DFT results

Ti2W5 in R-3m, No. 166
functional: HSEsol
near-Fermi-level density of states (DOS, window half-width ≈ 0.4 eV): 0.658 states/eV per atom

ordered Ta0.5Nb0.5W2 in P-3m1, No. 164
functional: GGA-PBEsol
near-Fermi-level density of states (DOS, window half-width ≈ 0.4 eV): 0.479 states/eV per atom

ilmenite-type zinc metasilicate, cobalt atom occupying a zinc lattice site, 1 of 8 replaced
functional: HSE
calculated width of the largest electronic gap close to E_F: 5.006 eV
calculated highest occupied to lowest unoccupied eigenvalue gap: 5.006 eV
total magnetic moment per cell: 3 μB
highest spin magnetic moment among all atomic sites: 2.663 μB

CaPS3 in R-3, No. 148, atomically thin sheet, 4 ML
functional: PET-MAD-S 1.6+D3(BJ) (machine-learned potential)
cleaving energy: 0.26 J/m²

ordered In0.25Al0.75P0.75As0.25 in Cm, No. 8, (010) slab, 7.9 Å thin film
functional: r²SCAN
valence band maximum below the vacuum level: 5.81 eV

ordered Ta8CuAuAl1.5Ga0.5 in I422, No. 97
functional: PET-MAD-S 1.6 (machine-learned potential)
G_H: 99.61 GPa
VRH Young's modulus: 254.2 GPa
highest phonon frequency at q = 0 for the cell used in the calculation: 439.1 1/cm
energy of mixing ΔE_mix (reference states: Ta8CuAuGa2 and Ta8CuAuAl2, both in space group P422): -3.602 meV/atom
Poisson's ratio ν_H in the Hill approximation: 0.276
longitudinal sound velocity v_l (polycrystalline): 4.704 km s⁻¹

Sr2Mg2SiSn in P21/m
functional: r²SCAN+rVV10
ΔH_f: -0.57 eV per atom

Sn2NiF6, platinum atom occupying a nickel lattice site in a sheet, 1 of 4 replaced
functional: N12
highest spin magnetic moment among all atomic sites: 1.623 μB

NiC4N6 in P42/mnm
functional: r²SCAN
highest spin magnetic moment among all atomic sites: 1.686 μB
expt.: NiC4N6 (Pnnm): ordered moment 2.21 μB (for Ni, neutron powder diffraction)

ZrS2IBr in P-1, sheet, 1 layer
functional: rev-vdW-DF2
calculated minimum direct band gap: 1.554 eV

TiAl3N4 in I4/mmm, neutral Al-on-Ti antisite, 40-atom cell
functional: LDA
near-Fermi-level density of states (DOS, window half-width ≈ 0.4 eV): 0.238 states/eV per atom

Cs2Cd2SPo2 in C2/m, neutral S interstitial, 28-atom cell
functional: DD-RSH-CAM
calculated width of the largest electronic gap close to E_F: 1.738 eV
calculated highest occupied to lowest unoccupied eigenvalue gap: 1.738 eV

LiZrPdIn in F-43m, No. 216, mercury atom occupying an indium lattice site, 1 of 8 replaced
functional: PET-OMat-S+D3(BJ) (machine-learned potential)
substitution energy E_sub: 0.62 eV

ordered TaMoS1.5Se2.5 in P3m1, No. 156, neutral vacant tantalum site (next to 3 S and 3 Se), 36-atom supercell, elemental reference states
functional: rVV10
defect formation enthalpy ΔH_f: 3.46 eV

silver aluminum ditelluride in I-42d, No. 122, hafnium atom occupying an aluminum lattice site, 1 of 10 replaced
functional: r²SCAN50
calculated highest occupied to lowest unoccupied eigenvalue gap: 3.694 eV
total magnetic moment per cell: 1 μB
highest spin magnetic moment among all atomic sites: 0.686 μB

Y6Pd4MgGa in I4/mmm, No. 139
functional: HISS
bulk modulus B_0: 72 GPa

TiTaAl, slab cut parallel to the (10-10) plane, t ≈ 8 Å, outermost Al atoms replaced with Cd
functional: mBEEF
workfunction: 3.89 eV

RhPt8Pd2 in C2/m, No. 12
functional: GGA-PBEsol
volume: 14.8 A^3/atom

Ba5Mg in C2/m, No. 12
functional: MACE-MPA-0 (machine-learned potential)
G_H: 6.26 GPa
VRH Young's modulus: 15.68 GPa
Poisson's ratio ν_H in the Hill approximation: 0.252
longitudinal sound velocity v_l (polycrystalline): 2.308 km s⁻¹
speed of sound (shear waves, polycrystal): 1.330 km s⁻¹
Debye temperature (elastic): 115.2 K

ordered Ta0.8Nb0.2Mo in P4/mmm, No. 123, (110) slab, 9.0 Å thin film
functional: r²SCAN+SOC
remark: doubtful: it includes the strain energy of another functional's geometry
surface energy per unit area: 2.84 J/m²

BaSiSe3 in C2/m, (001) surface, 10.7 Å film
functional: r²SCAN+SOC
remark: doubtful: it includes the strain energy of another functional's geometry
surface energy per unit area: 0.16 J/m²

USbSe in P4/nmm, No. 129
functional: GGA-PBEsol
volume: 23.6 A^3/atom
expt.: volume 25.20 Å³/atom (diffraction)

Ni5AlAs in P4/mmm
functional: GGA-PBEsol
near-Fermi-level density of states (DOS, window half-width ≈ 0.4 eV): 0.381 states/eV per atom

YLu3Ni16Cd4 in P-43m, No. 215
functional: BEEF-vdW
ΔH_f: -0.36 eV per atom

Ti4Ag5Au in Amm2, No. 38
functional: N12
remark: doubtful: it includes the strain energy of another functional's geometry
ΔH_f: 0.07 eV per atom

Ga3Al2BAs6 in Cm, No. 8
functional: r²SCAN
ΔH_f: -0.36 eV per atom

Cu2TeBr6 in R-3, No. 148, neutral vacant copper site, cell size N_atoms = 36
functional: HSE06+D3(BJ)
calculated width of the largest electronic gap close to E_F: 2.022 eV
calculated highest occupied to lowest unoccupied eigenvalue gap: 0.150 eV
total magnetic moment per cell: 1 μB
highest spin magnetic moment among all atomic sites: 0.456 μB

Mg5ZnO6 in R32, Cd substituting for Zn, 1 in 4
functional: r²SCAN
substitution energy E_sub: 1.29 eV

ordered In0.25Ga0.25Al0.5N in P3m1, No. 156, carbon atom occupying a nitrogen lattice site (site 7 of 8), 1 of 24 replaced
functional: DSH
remark: doubtful: the run may have ended in a false, metastable or unconverged electronic or spin state
calculated width of the largest electronic gap close to E_F: 0.974 eV
total magnetic moment per cell: 0.000 μB
highest spin magnetic moment among all atomic sites: 0.000 μB

NbV6Mo2, slab cut parallel to the (001) plane, ca. 9 Å thick, in the ordered crystal's own setting, outermost V sites occupied by Ta
functional: GGA-PBEsol
workfunction: 3.71 eV

VSCl in C2/m, No. 12, atomically thin sheet, 1 ML
functional: HSE06+D3(BJ)
highest spin magnetic moment among all atomic sites: 1.895 μB

Pt2NiCu2Al7 in Cm, No. 8
functional: r²SCAN
bulk modulus B_0: 125 GPa